Computed values

Formula, Symmetry, Case, experimental value, Functional, Remark, Calculated energy gap [eV]
rock-salt yttrium monotelluride, -, -, "band gap 0 eV (a metal, no gap)", r²SCAN+rVV10, -, 0.00
LiGe2N3, "Cmc2_1, No. 36", -, band gap 4.16 eV, HSE06 hybrid DFT, -, 4.38
CsDyBeTe3, "Cmcm, No. 63", -, -, HSE06 hybrid DFT, 4f levels left out, 1.94
Ca2GeS4, "Pnma, No. 62", -, -, HSE06 hybrid DFT, -, 3.71
Ho2O2(SO4) (holmium oxysulfate), "C2/c, No. 15", -, -, r²SCAN+rVV10, 4f levels left out, 6.11
monticellite (calcium magnesium orthosilicate), -, -, -, HSE06 hybrid DFT, -, 6.52
MgAl2SiN4, "Pmn2_1, No. 31", -, -, r²SCAN+rVV10, -, 4.88
BaMg6Zn2, "P2/m, No. 10", -, -, vdW-DF-cx, -, 0.00
Ga2Se5, "I4/m, No. 87", -, -, HSE06 with spin-orbit coupling, -, 2.26
LaGaTeO6, "P312, No. 149", -, -, r2SCAN meta-GGA, -, 4.04
ZnCr2O4 (zinc chromite), "Fd-3m, No. 227", -, -, HSE06 hybrid DFT, -, 4.59
BaY2PtO5, "P4/mbm, No. 127", -, -, HSE06 hybrid DFT, -, 4.06
Li3ErI6, "C2, No. 5", -, -, r²SCAN+rVV10, 4f levels left out, 3.63
HgCd4Te5, I-4, -, "HgCd4Te5 (alloy, F-43m): band gap 1.05 eV (300 K, optical transmission)", r2SCAN meta-GGA, -, 0.81
pyroxene-type BiGaO3, -, -, -, DD-RSH-CAM with spin-orbit coupling, -, 3.71
Zn2GaO2N, "P6_3mc, No. 186", -, -, HSE06 hybrid DFT, -, 2.46
chalcopyrite MgSnAs2, -, start: r²SCAN, -, GW (G₀W₀@r²SCAN), -, 1.49
Y2TeS2, Immm, -, -, HSE06 hybrid DFT, -, 2.63
MgCd2Te3, "Cc, No. 9", -, -, DD-r²SCANH with spin-orbit coupling, -, 2.32
AgZn2InS4, I-4, -, Ag0.5In0.5ZnS2 (alloy): optical gap 1.95 eV (solid solution of ZnS and AgInS2), TASK, -, 2.30
HfZr2Sb4, I-42d, -, -, HSE06 hybrid DFT, -, 0.00
Zn3In2Te6, "R3, No. 146", -, -, HSE06 hybrid DFT, -, 1.57
alpha-Hf2O(PO4)2, C2/m, -, -, DD-r²SCANH with spin-orbit coupling, -, 8.64
ZnIn2SnO6, "Ibca, No. 73", -, -, HSE06 hybrid DFT, -, 2.70